Computed values

compound; space group; case; measured; method; VBM depth below vacuum [eV]
Al3PSb2; Imm2, #44; (100) surface plane, film 10.5 angstroms in thickness; -; PBEsol; 5.13
CdZnSeTe; R3m; (11-20) surface, 8.8 Å film; -; PBEsol; 5.52
In2PSb; R3m, #160; (11-20) surface plane, film 6.5 angstroms in thickness; -; PBE; 4.73
Ba2YNbO6; Fm-3m, #225; (110) surface plane, film 6.0 angstroms in thickness; -; r2SCAN; 5.19
Si3N4; -; (0001) slab, ~7 Å thick; -; rev-vdW-DF2; 5.91
HfZrO4; Pc, #7; (010) surface plane, film 15.1 angstroms in thickness; -; HSE06@PBE; 8.21
anatase-type ZrO2; -; (001) surface plane, film 16.2 angstroms in thickness; -; TPSS; 5.90
CdHgSSe; R3m, #160; (11-20) surface plane, film 6.3 angstroms in thickness; -; LDA; 5.70
chalcopyrite CuGaSe2; I-42d, #122; (110) surface plane, film 7.9 angstroms in thickness; -; LDA; 5.33
Cu2GeSe3; Cc; (010) surface, 11.8 Å film; -; SCAN; 5.08
orthorhombic GeSe; -; 2D sheet, 1L; GeSe (orthorhombic (GeS-type, Pnma)): ionisation energy = 5.47 eV (photoemission); HSE06@PBE; 4.75
tetragonal zircon BiVO4; I41/amd; (110) surface, 7.7 Å film; -; PBEsol; 7.48